## tetragonal ordered MnS0.5Te0.5 [I-42d]
MACE-MPA-0 (machine-learned potential) results
remark: not the ground state
energy of formation: -0.32 eV per atom

## orthorhombic silver cadmium tin selenide (Ag2CdSnSe4) [Aem2]
SCAN+rVV10 results
remark: doubtful: it includes the strain energy of another functional's geometry
energy of formation: -0.26 eV per atom
experiment: Ag2CdSnSe4 (orthorhombic, Cmc21): formation enthalpy -300.8 kJ/mol (298 K, EMF)

## rhombohedral MgGa2SiO6 [R3]
rSCAN results
calculated band gap: 4.44 eV

## trigonal gold selenide (Au2Se) [P-3m1]
GGA-PBEsol results
bulk modulus: 117 GPa

## tetragonal Na5Co2S4Br [I4mm]
PET-OMat-S (machine-learned potential) results
bulk modulus: 32 GPa

## C14H14N4O4 [P-1]
rVV10 results
volume: 9.2 Å³ per atom
experiment: volume 9.93 Å³/atom (298 K, diffraction)

## triclinic C14H18Br2N2Pd [P-1]
r²SCAN+D3(BJ) results
remark: doubtful
hole mass (harmonic mean over directions): 4.619 m_e

## Y3Sc3Al2N8 [R3m], +0.75% uniaxial strain along [1-100]
HISS results
calculated band gap: 1.59 eV

## orthorhombic lanthanum niobium oxide (La3NbO7) [Pnma]
HSE results
calculated smallest direct gap: 4.615 eV
shear modulus (Hill average): 63.00 GPa
Young's modulus (Hill average): 159.8 GPa
Poisson's ratio (Hill average): 0.268
longitudinal speed of sound in a polycrystal: 5.660 km/s
transverse speed of sound in a polycrystal: 3.185 km/s
experiment: Poisson's ratio 0.267 (polycrystal, 97.3% dense, ultrasonic pulse-echo)

## tetragonal molybdenum iron boride (Mo2FeB2) [P4/mbm], +2.4% biaxial strain parallel to (110), zero out-of-plane strain
r²SCAN results
mean distance to the nearest neighbour: 2.151 Å
shortest distance from Mo to its first shell of neighbours: 2.356 Å
longest distance from Mo to its first shell of neighbours: 2.386 Å

## tetragonal Fe-Co compound FeCo8 [I4/mmm]
r²SCAN results
density of states within about 0.2 eV of the Fermi level: 0.686 states/eV per atom
spin polarisation near the Fermi level: -64.29 %
largest spin moment on one atom: 2.812 μB

## hexagonal Mg-Ag-Cd compound Mg2Ag3Cd3 [P-6m2], [1-100] axis strained uniaxially by -0.8%
GGA-PBEsol results
density of states within about 0.2 eV of the Fermi level: 0.298 states/eV per atom
energy relative to the unstrained cell: 0.432 meV/atom
uniaxial stress, positive in tension: -0.791 GPa

## tetragonal K2GeBr6 [I4/m], at the lattice parameters of K2GeCl6
TPSSh results
calculated smallest direct gap: 1.361 eV

## rhombohedral niobium gallium carbide (Nb5Ga2C3) [R-3m]
r²SCAN results
density of states within about 0.2 eV of the Fermi level: 0.315 states/eV per atom

## B2 PdIn, +1.5% isotropic strain within the (111) plane
LAK results
density of states within about 0.2 eV of the Fermi level: 0.338 states/eV per atom
mean Fermi velocity: 10.61 10⁵ m/s
mean in-plane stress, positive in tension: 2.334 GPa

## tetragonal NpAsTe [P4/nmm], [001] axis strained uniaxially by +3%
BEEF-vdW results
calculated band gap: 0.00 eV

## tetragonal manganese gallium germanide (Mn5Ga2Ge) [I-4m2]
GGA-PBEsol results
remark: not the ground state
energy of formation: -0.02 eV per atom

## orthorhombic Sr-Cu-Au-In compound Sr2CuAuIn4 [Amm2]
HSE results
energy of formation: -0.46 eV per atom

## cubic francium silver chloride (Fr2AgCl6) [Fm-3m], under 6 GPa
MS2 results
density of states within about 0.2 eV of the Fermi level: 0.318 states/eV per atom

## SrTaH7 [P21/m]
GGA-PBEsol results
hole mass (harmonic mean over directions): 0.826 m_e

## monoclinic K3AsP2 [C2/c], [100] axis strained uniaxially by +0.8%
GGA-PBEsol results
volume: 32.2 Å³ per atom

## tetragonal lanthanum manganese zinc silicide (La2Mn3ZnSi4) [P-4m2], spin-restricted
GAM results
density of states within about 0.2 eV of the Fermi level: 1.217 states/eV per atom

## ordered W0.5Mo0.5S1.5Se0.5, two-dimensional (2D) nanosheet, uniaxial ΔL/L0 = -1% along the in-plane direction orthogonal to a shortest lattice vector
Stillinger-Weber (force field) results
energy relative to the unstrained cell: 0.994 meV/atom
uniaxial stress, positive in tension: -1.107 N/m

## tetragonal Mg-Mn-Co-Pt compound MgMnCoPt [P-42m]
r²SCAN+rVV10 results
density of states within about 0.4 eV of the Fermi level: 0.624 states/eV per atom
spin polarisation near the Fermi level: -37.50 %
largest spin moment on one atom: 3.731 μB

## SnMoS3Se [C2/m]
rev-vdW-DF2 results
energy of formation: -0.41 eV per atom

## Ba2CuO3 [Immm], +1.2% uniaxial strain along [010]
r²SCAN results
density of states within about 0.2 eV of the Fermi level: 0.116 states/eV per atom
energy relative to the unstrained cell: 0.783 meV/atom
uniaxial stress, positive in tension: 1.402 GPa

## VMoSiC3 [P3m1]
SCAN results
energy of formation: 0.17 eV per atom

## rock salt ZrC [Fm-3m]
LDA results
volume: 12.6 Å³ per atom
experiment: volume 12.98 Å³/atom (298 K, diffraction)

## monoclinic cobalt titanium sulfide (CoTi2S4) [C2/m]
LDA results
density of states within about 0.2 eV of the Fermi level: 0.607 states/eV per atom

## monoclinic ordered Sc4Pt2CuZn0.5Cd0.5 [P2/m]
HSE results
volume: 18.1 Å³ per atom

## Sr4AgCu3 [Pmm2], +0.5% uniaxial strain along [100]
r²SCAN results
lattice constant a: 4.476 Å
lattice constant b: 4.501 Å
lattice constant c: 11.59 Å
density: 4.614 g/cm³
mean distance to the nearest neighbour: 2.895 Å
shortest distance from Cu to its first shell of neighbours: 2.529 Å

## trigonal copper gallium scandium oxide (Cu2GaScO4) [P-3m1]
SevenNet-l3i5 (machine-learned potential) results
bulk modulus: 145 GPa